Simulation summary

Task: estimate the r²SCAN result for ScCo2AlC (Cmcm, orthorhombic).
Answer: density of states at the Fermi level 0.56 per eV per atom

Q: What does HSE06 give for YMnO3 (P21/m, monoclinic)?
A: The max. abs. magnetic moment per Mn atom (within atomic spheres) is 3.24 Bohr magnetons.
In experiments on YMnO3 (hexagonal, P63cm), the ordered moment is 2.9 μB (for Mn, 30 K, neutron powder diffraction).

Task: estimate the r²SCAN result for VWMo6 (Cmmm, orthorhombic).
Answer: plasma frequency 7.61 eV, r.m.s. Fermi speed 8.56 ×10⁵ m/s, resistivity–mean free path product (ρλ) 7.62 ×10⁻¹⁶ Ω m², smallest intraband plasma frequency 7.42 eV, ω_p,max 7.75 eV and resistivity scaling figure of merit ρλ for the best axis 7.39 ×10⁻¹⁶ Ω m²

Q: What does r²SCAN give for ScZr5C6 (C2/m, monoclinic)?
A: The reflectance at 450 nm is 37 %, the reflectance at 550 nm is 44 %, the reflectance at 633 nm is 48 % and the reflectance at 650 nm is 49 %.

Q: What does r²SCAN give for La2MnRh4Ge3 (P-4m2, tetragonal)?
A: The shear modulus G is 41.4 GPa, the Young's modulus is 112 GPa, the Poisson's ratio is 0.36, the density is 8.60 g/cm3, the bulk modulus −V(∂P/∂V) is 134 GPa and the universal anisotropy index A^U is 0.23.

Task: estimate the r2SCAN+rVV10 result for K2LaYTe4 (P2/m).
Answer: theoretical VBM–CBM gap 1.72 eV

Task: estimate the r2SCAN+rVV10 result for K3Y2PuSe6 (C2/m, monoclinic).
Answer: total magnetic moment per atom 0.42 μB per atom

Q: What does r2SCAN+rVV10 give for AcIn2PuTe4 (P2/m, monoclinic)?
A: The average volume per atom is 36.8 Å³ per atom.

Task: estimate the r²SCAN result for Y3SnCN (P-3m1, trigonal).
Answer: per-atom electron population of the occupied C(2p) states 3.3, centroid of the occupied C 2p PDOS (E_F = 0) -0.98 eV, per-atom electron population of the occupied N(2p) states 4.1 and centroid of the occupied N 2p PDOS (E_F = 0) -3.46 eV

Task: estimate the r²SCAN result for CrNi2Pd6 (C2/m).
Answer: total magnetic moment per atom 0.07 μB per atom

Q: What does r2SCAN shifted to the HSE06 gap + spin-orbit coupling give for Pb2Bi2S5 (P-3m1, trigonal)?
A: The theoretical absorption onset relative to the band gap is 0.07 eV, the energy at which direct absorption first reaches 10 per micrometre is 1.42 eV, the α_dir(589 nm) is 26 per μm and the photovoltaic efficiency limit of a 0.5 μm film from direct optical transitions is 22.4 %.

Task: estimate the r²SCAN result for Ca2RuO4 (I4/mmm, tetragonal).
Answer: unscreened Drude plasma frequency ħω_p 2.59 eV, smallest principal Drude plasma energy ħω_p 0.73 eV, lowest plasmon energy 1.39 eV, transparency bandwidth above the plasmon resonance 0.91 eV, solar absorptivity of the opaque material 72 % and daylight transmittance of a 10 nm film 85 %

Q: What does r²SCAN give for Rb2RuTa3O12 (R-3m, rhombohedral)?
A: The total magnetic moment per atom is 0.06 μB per atom.

Task: estimate the r²SCAN result for ZrCrZn11 (C2/m).
Answer: density of states at the Fermi level 0.26 per eV per atom

Task: estimate the r2SCAN+rVV10 result for KNaPt(CN)4·3H2O (Cc, monoclinic).
Answer: per-atom electron population of the occupied K(3p) states 6.0, potassium 3p band centre (filled states only, valence band top at zero) -13.05 eV, per-atom electron population of the occupied Pt(5d) states 8.5, platinum 5d band centre (filled states only, valence band top at zero) -4.09 eV, per-atom electron population of the occupied C(2p) states 2.5 and carbon 2p band centre (filled states only, valence band top at zero) -4.96 eV

Q: What does r²SCAN give for Ca5Cu2Rh2O12 (P1, triclinic)?
A: The total magnetic moment per atom is 0.00 μB per atom.

Q: What does r²SCAN give for Mg5Ni9P7 (P-6, hexagonal)?
A: The average volume per atom is 12.8 Å³ per atom.

Q: What does r²SCAN give for InTa3S6 (P63/mcm)?
A: The mean Bader effective charge Q_B of In is 0.81 e, the mean Bader effective charge Q_B of Ta is 1.79 e and the mean Bader effective charge Q_B of S is -1.03 e.

Q: What does r²SCAN give for MgAg2Au3 (Cmmm, orthorhombic)?
A: The average volume per atom is 17.3 Å³ per atom.

Q: What does r²SCAN give for ordered LaIn0.5Ga0.5O3 (P21/c, monoclinic)?
A: The per-atom electron population of the occupied O(2p) states is 4.9 and the oxygen 2p band centre (filled states only, valence band top at zero) is -1.53 eV.

Q: What does HSE06 give for SnAs4Se7 (P-3m1, trigonal)?
A: The theoretical E_g^dir is 0.62 eV, the bandgap calculated with spin–orbit coupling (SOC) is 0.44 eV and the theoretical direct band gap with SOC is 0.56 eV.

Task: estimate the r²SCAN result for PaNH2 (Pmmn, orthorhombic).
Answer: mean atoms-in-molecules (AIM) basin volume for Pa 16.3 Å3, mean atoms-in-molecules (AIM) basin volume for N 12.2 Å3 and mean atoms-in-molecules (AIM) basin volume for H 6.2 Å3

Q: What does HSE06 give for KNaCuSi4O10 (P-1)?
A: The max. abs. magnetic moment per Cu atom (within atomic spheres) is 0.78 Bohr magnetons.

Q: What does r²SCAN give for the 119Sn Mössbauer spectrum of Pd6SnSb (P4/mmm)?
A: The δ_IS (Sn, rel. to CaSnO3 or SnO2) is 1.69 mm/s, the nuclear quadrupole splitting of Sn is 0.11 mm/s, the V_zz(Sn) is -1.29 ×10²¹ V/m² and the asymmetry parameter η of the Sn EFG tensor is 0.00.

Q: What does HSE06 give for MgNiF6 (R-3, rhombohedral)?
A: The theoretical E_g^dir is 4.17 eV and the bandgap calculated with spin–orbit coupling (SOC) is 4.17 eV.

Task: estimate the r2SCAN+rVV10 result for Ba3AsP (P21/c, monoclinic).
Answer: V_zz(As) 5.26 ×10²¹ V/m², asymmetry parameter η of the As EFG tensor 0.54, abs(C_Q) for As 39.5 MHz, highest As NQR frequency 20.7 MHz, V_zz(P) -1.07 ×10²¹ V/m² and asymmetry parameter η of the P EFG tensor 0.43

Q: What does r²SCAN give for Ca8Pd2Ga (Cm, monoclinic)?
A: The mean Bader effective charge Q_B of Ca is 1.14 e, the mean Bader effective charge Q_B of Pd is -3.15 e and the mean Bader effective charge Q_B of Ga is -2.84 e.

Q: What does r²SCAN give for AgGaAl14 (Amm2)?
A: The plasma frequency is 7.96 eV, the r.m.s. Fermi speed is 10.3 ×10⁵ m/s, the resistivity–mean free path product (ρλ) is 8.46 ×10⁻¹⁶ Ω m², the smallest intraband plasma frequency is 7.74 eV, the ω_p,max is 8.28 eV and the resistivity scaling figure of merit ρλ for the best axis is 8.19 ×10⁻¹⁶ Ω m².

Q: What does r²SCAN give for BaCuAgSn2 (I-4m2, tetragonal)?
A: The N(E_F) with SOC is 0.36 per eV per atom.

Task: estimate the r²SCAN result for PdAgSb4 (P21/c).
Answer: distance between the nearest palladium and antimony atoms 2.68 Å and distance between the nearest silver and antimony atoms 2.79 Å

Task: estimate the r2SCAN+rVV10 result for C9H11Cd2NO13 (P-1, triclinic).
Answer: E_above_hull 102 meV/atom, E_coh per atom 4.80 eV atom⁻¹ and density 2.78 g/cm3

Q: What does r2SCAN+rVV10 give for C12H10Cu3I3N6 (P-1)?
A: The distance between the nearest copper and iodine atoms is 2.52 Å.